Calculated properties

At the LDA level, Sr2CaMgF8 [I4/mmm] shows an electron band mass of 0.56 mₑ.

According to PBEsol, Zr2SnGeO8 [I-42m] has a harmonic average of the effective mass of holes over crystal directions of 2.018 mₑ.

According to PBE+D3(BJ), an isolated sheet of rhombohedral TiSeTe [R3m] (thickness of 3 layers) (remark: doubtful) has an average DOS within approximately ±0.2 eV of the Fermi level of 0.484 states/eV per atom.

At the r2SCAN level, the (001) surface of SrMgO2 [Pnma] (17.1 Å film) shows a computed smallest direct gap of 3.460 eV.

At the PBEsol level, tetragonal KInTe2 [I4/mcm] shows a cell parameter a of 8.554 angstrom and a unit-cell parameter c of 7.271 angstrom. As measured, it has a = 8.52, c = 7.39 Å.

According to SevenNet-0 (machine-learned potential), Hf4Ta2In5 [C2/c] has an atomic volume of 22.0 Å3/atom.

According to LAK, iodine substituting for tellurium (3-fold site) in trigonal Ni5Te8 [P-3m1] (dopant: I, 12.5%) has an average DOS within approximately ±0.4 eV of the Fermi level of 0.569 states/eV per atom.

At the r2SCAN level, hexagonal Y3Ni2PdAl3 [P-6] shows an average DOS within approximately ±0.4 eV of the Fermi level of 0.654 states/eV per atom and a mixing energy relative to YNiAl and YPdAl in the P-62m structure of -10.87 meV per atom.

According to r2SCAN, the (100) surface of monoclinic TiW2 [C2/m] (7.8 Å thick layer) has an average DOS within approximately ±0.2 eV of the Fermi level of 1.059 states/eV per atom.

At the PBEsol level, the (10-10) surface of HfSi [P63/mmc] (12.8 Å film) shows an E_surf of 1.51 J/m2.

At the PBEsol level, S substituting for P in a sheet of BP (1 in 16) shows a vacuum work function of 4.09 eV.

At the PBEsol+D3 level, the (010) surface of orthorhombic lithium indium diselenide (8.6 Å thick layer) (remark: doubtful: it includes the strain energy of another functional's geometry) shows an E_surf of 0.53 J/m2.

According to PBE, neutral indium on the copper site in orthorhombic ordered CuIn0.5Al1.5 [Fmm2] (36 atoms/cell) has an average outward displacement of the defect's nearest neighbors of 0.159 angstrom and a maximum displacement of a host atom from its unrelaxed position of 0.288 angstrom.

According to PET-OMat-S (machine-learned potential), the (010) surface of orthorhombic TiNbSi4 [Amm2] (7.1 Å thick layer) has an E_surf of 1.87 J/m2.

According to PBEsol, a (001) film of CuAuSn (about 13 Å thick, with Pb for the outermost Sn) (remark: doubtful) has a vacuum work function of 4.22 eV.

According to r²SCAN+rVV10, an isolated sheet of monoclinic TiSn2S6 [C2/m] (thickness of 2 layers) has an E_vac − E_CBM of 5.92 eV.